- W2IrRh5 (space group Amm2): r²SCAN Debye temperature from elastic constants 433.2 K
- intermetallic Sr2Zn4GaSn3 (space group #115), Sb_Sn center (4-fold site), 1/12 substitution: PBEsol substitution energy E_sub 0.03 eV
- In3GaTeSe3 (space group #6), 2D form, 1 ML: r2SCAN+rVV10 (remark: doubtful) IP 5.89 eV
- CoPt5 (space group P-62m), Al substituting for Pt (next to 2 Co and 10 Pt), 1 in 30: r²SCAN average DOS within approximately ±0.4 eV of the Fermi level 0.991 states/eV per atom, near-EF spin polarization -32.62 %, max. atomic spin moment ms 2.354 μ_B
- iron oxide Fe2O3, film, in (100) orientation,, ca. 10 Å thick: r²SCAN average DOS within approximately ±0.2 eV of the Fermi level 0.247 states/eV per atom, near-EF spin polarization -66.88 %, max. atomic spin moment ms 3.843 μ_B
- anti-CdCl2-type Cs2O(11-20) surface, 12.4 Å thick film: PBE0@PBE calculated minimum direct band gap 2.841 eV [experimental value: bulk Cs2O (R-3m): smallest direct gap = 2.2 eV (powder, 4.2 K, optical absorption)]
- ZrTiAs2Se2 (space group #44): PBEsol average DOS within approximately ±0.4 eV of the Fermi level 0.210 states/eV per atom
- Ti3Ni3PtBi4 (space group Cm): r²SCAN ΔHf -0.38 eV/atom
- Hf3Zr2SSe9 (space group Cm): PET-OMat-S+D3(BJ) (machine-learned potential) (remark: without LO-TO splitting) highest Γ-point phonon frequency 291 cm^-1
- indium aluminum nitride InAl4N5 (space group #44), neutral V_N center (next to 2 Al and 2 In), 50 atoms/cell: HSE06 calculated maximum gap around the Fermi energy 2.420 eV, calculated energy separation between the highest filled and lowest empty states 1.112 eV, net spin magnetic moment per cell 1 μ_B, max. atomic spin moment ms 0.043 μ_B [experimental value: Al0.8In0.2N (alloy, P63mc): band gap = 4.44 eV (film, in the basal plane, 300 K, spectroscopic ellipsometry)]
- calcium magnesium sulfide CaMg2S3 (space group #164): PBEsol lowest optical phonon frequency at Γ (imaginary shown as negative) 129.1 cm^-1
- Ru4Zn2GaGe (space group P4/mmm), Si substituting for Ge, 1 in 4: PBEsol average DOS within approximately ±0.4 eV of the Fermi level 0.976 states/eV per atom
- indium manganese gallium fluoride InMnGaF6 (space group #149), neutral Li_i center, 27 atoms/cell: r²SCAN net spin magnetic moment per cell 14 μ_B, max. atomic spin moment ms 4.393 μ_B
- MgPtPdAl (space group F-43m), (110) surface, 17.4 Å film: PBEsol average DOS within approximately ±0.2 eV of the Fermi level 0.401 states/eV per atom
- NaPoSe2(1 1 0) surface (space group #141), 8.4 Å thick film: r²SCAN IP 4.57 eV
- Sc6PTe3Se2 (space group #12), Mo_Sc center (site 2 of 2), 1/18 substitution: PET-OMat-S (machine-learned potential) substitution energy E_sub 3.24 eV
- intermetallic YIrSn (space group #62), Cu_Ir center, 1/8 substitution: HSE06 average DOS within approximately ±0.4 eV of the Fermi level 0.442 states/eV per atom
- SrAg2GaGe (space group I4mm), neutral Ge interstitial, 25-atom cell: PBEsol average DOS within approximately ±0.4 eV of the Fermi level 0.334 states/eV per atom
- Rb2TcBr2I4(0 0 1) surface (space group #12), 12.6 Å thick film: r2SCAN+SOC (remark: doubtful: a label or description may not fit the structure that was computed) work function Φ 5.29 eV
- hafnium molybdenum tungsten oxide HfMoWO9 (space group #99): HSE06 calculated Eg 0.00 eV
- strontium calcium oxide Sr4CaO5 (space group #87), (1 1 0) surface plane, 11.3 Å thick film: PBEsol CBM depth below vacuum 1.08 eV
- cobalt platinum germanide CoPtGe4 (space group #166), Ni_Pt center, 1/4 substitution: HSE06 average DOS within approximately ±0.4 eV of the Fermi level 0.222 states/eV per atom
- Ga3AlBAs5 (space group #44), Be_Al center, 1/5 substitution: HSE06 (remark: doubtful: the k-mesh, or the interpolation on it, may be too coarse) calculated maximum gap around the Fermi energy 1.221 eV
- scandium aluminum silicide ScAl2Si2 (space group #164), (11-20) surface plane, 10.3 Å thick film: LDA average DOS within approximately ±0.2 eV of the Fermi level 0.373 states/eV per atom